Calculated properties

When ordered Sc0.5Al0.5N [P4/mmm] (+1.6% equibiaxial strain in (110)) is calculated with PBE, the calculated band gap is 0.75 eV. We ran PW91 on HfO6Pb2Sn [Pmm2] and found that its calculated band gap is 2.76 eV. We ran GW (G0W0@PBE) on LuNbO4 [P-4m2] (under 5 GPa) (remark: doubtful: the step to a band edge, which was taken from another method's bands, may not hold here) and found that its calculated band gap is 1.03 eV. In the lab, PbTe (Fm-3m) shows a band gap of 0.19 eV (rock salt, 4 K, earlier experiment). When rock-salt PbTe [Fm-3m] is calculated with HSE06, the calculated band gap is 1.05 eV. When ordered W0.5Mo0.5O3 [P21/m] is calculated with rVV10, the calculated band gap is 1.35 eV. Measurements on AlCu2GaTe4 (alloy, I-42d) find a band gap of 1.42 eV (nanostructure). We ran PBE+D3(BJ) on AlCu2GaTe4 [I-4] (uniaxial strain ε = +1.2% along [100]) and found that its calculated band gap is 0.37 eV. When Mn3Fe4Co [C2/m] (+2% uniaxial strain along [100]) is calculated with PBE, the calculated band gap is 0.00 eV. When Al2GaInO6 [R3] is calculated with GW (G0W0@PBEsol), the calculated band gap is 5.20 eV.